Simulation summary

LDA run on monoclinic C₃IN in P2₁/m, no. 11, at 1.5 GPa finished: lowest zone-centre optic mode frequency (negative when imaginary) = 43.71 cm-1
rVV10 run on rhombohedral AsAt₃ in R3̄, no. 148, at 1.5 GPa finished: lowest zone-centre optic mode frequency (negative when imaginary) = 34.79 cm-1
GGA-PBEsol run on RbMgAsBrCl5 in P1 finished: formation enthalpy = -1.41 eV per atom
HISS run on tetragonal TiPt₂Cu in I4/mmm, no. 139 finished: volume per atom = 14.1 Å3/atom
SevenNet-0 (machine-learned potential) run on orthorhombic Sc₂HfTe₄ in Cmmm, no. 65, -1% biaxial strain in the (001) plane finished: volume per atom = 27.6 Å3/atom
HSE run on tetragonal BeHgGeTe₄ in I4̄, no. 82 finished: calculated direct gap E_g,dir = 1.117 eV
HSE run on Ni3InAl2 in P4/mmm finished: calculated bandgap energy = 0.00 eV
GGA-PBEsol run on rhombohedral Au₃NbSe₃Te in R3m, no. 160 finished: reciprocal of the direction-averaged inverse hole effective mass = 0.360 m0, Hill shear modulus = 18.59 GPa, aggregate Young's modulus Y (VRH) = 47.38 GPa, elastic stiffness constant C11 = 62.01 GPa, elastic stiffness constant C12 = 22.22 GPa
MS0 run on CsCl-type CoSi in Pm-3m, +1% uniaxial strain along [001], other dimensions held finished: total magnetic moment per atom = 0.47 μB/atom
AM05 run on double perovskite Sr2AlTaO6 in Fm-3m finished: volume per atom = 11.8 Å3/atom
r²SCAN run on HfV5Sn2 in P-4m2 finished: formation enthalpy = -0.05 eV per atom
r²SCAN run on Mo6AlSi in Pm-3 finished: formation enthalpy = -0.30 eV per atom
r2SCAN+D4 run on orthorhombic ordered In₀.₂₅Ga₀.₅Al₀.₂₅As in Amm2, no. 38, -3% uniaxial strain along [100] finished: energy relative to the unstrained structure = 7.675 meV atom⁻¹, σ (uniaxial, tension positive) = -3.487 GPa
r2SCAN+SOC run on tetragonal Y₄AsS₃ in I4/mmm, no. 139 finished: average DOS within approximately ±0.2 eV of the Fermi level = 0.393 states/eV per atom
optPBE-vdW run on tetragonal HfCo₂Cu in P4/mmm, no. 123 finished: speed of sound (longitudinal, polycrystalline) = 4.958 km s⁻¹, polycrystalline shear wave velocity = 2.674 km s⁻¹, Θ_D (elastic) = 376.3 K
LDA run on pyrite-type TiO₂ in Pa3̄, no. 205 (remark: doubtful: it includes the strain energy of another functional's geometry) finished: formation enthalpy = -3.23 eV per atom [expt.: TiO2 (rutile, P42/mnm): formation enthalpy -218 kcal/mol]
PBEsol0 run on cubic GeS in Fm3̄m, no. 225 finished: volume per atom = 18.7 Å3/atom [expt.: GeS (Pnma): volume 20.54 Å³/atom (diffraction)]
revTPSS run on L10 VIr in P4/mmm, +1% biaxial strain in the (100) plane, other dimensions held finished: average DOS within approximately ±0.2 eV of the Fermi level = 1.089 states/eV per atom, average electron speed at the Fermi level = 4.467 10⁵ m/s, energy relative to the unstrained structure = 5.536 meV atom⁻¹, direction-averaged in-plane stress σ_ip (positive for tension) = 6.933 GPa
r²SCAN run on Sr3S2Se in P-3m1 finished: Θ_D (elastic) = 313.8 K
GGA-PBEsol run on Heusler CeAg₂In finished: total magnetic moment per atom = 0.17 μB/atom
GGA-PBEsol run on trigonal AlInWO₆ in P312, no. 149, +2% biaxial strain in the (10-10) plane, other dimensions held finished: lowest zone-centre optic mode frequency (negative when imaginary) = 111.6 cm-1, direction-averaged optical dielectric constant = 5.980, zero-frequency electronic refractive index (directional average) = 2.445
r2SCAN+D3(BJ) run on trigonal InSiS₃ in P3̄1m, no. 162 finished: reciprocal of the direction-averaged inverse hole effective mass = 1.672 m0
GGA-PBEsol run on orthorhombic InScAl₃Sb₅ in Imm2, no. 44 finished: lowest zone-centre optic mode frequency (negative when imaginary) = 24.15 cm-1
GGA-PBEsol run on orthorhombic HfTaAl₂ in Cmmm, no. 65 finished: formation enthalpy = -0.28 eV per atom
HSE run on WMoN2 in P3m1 finished: formation enthalpy = 0.01 eV per atom
r²SCAN run on cubic YScF₆ in Fm3̄m, no. 225 (remark: doubtful) finished: reciprocal of the direction-averaged inverse hole effective mass = 4.011 m0
HSE run on brownmillerite Ba₂In₂O₅ finished: calculated direct gap E_g,dir = 2.203 eV [expt.: optical gap 2.94 eV (at an unstated temperature, by diffuse reflectance spectroscopy, on a polycrystal)]
SevenNet-l3i5 (machine-learned potential) run on tetragonal Ni₅SiAs in P4/mmm, no. 123 finished: volume per atom = 12.0 Å3/atom
mBEEF run on trigonal CsLiPdF₆ in P312, no. 149 (remark: doubtful) finished: electron band mass = 5.10 m0
rVV10 run on monoclinic ordered SiS₀.₅Te₁.₅ in Cm, no. 8 (remark: doubtful: the gap is so narrow that the bands may be inverted) finished: electron band mass = 0.46 m0
r²SCAN run on VWSi2C4 in P3m1, on the lattice of HfWSi2C4 (remark: without LO-TO splitting) finished: maximum zone-center phonon frequency (no LO-TO splitting) = 714 cm-1
PET-MAD-S 1.6 (machine-learned potential) run on rhombohedral Ga₂Al₅P₄Bi₃ in R3m, no. 160 finished: Hill shear modulus = 32.07 GPa, aggregate Young's modulus Y (VRH) = 81.55 GPa, elastic stiffness constant C11 = 103.0 GPa, elastic stiffness constant C12 = 35.45 GPa, elastic stiffness constant C13 = 34.10 GPa, elastic stiffness constant C33 = 123.3 GPa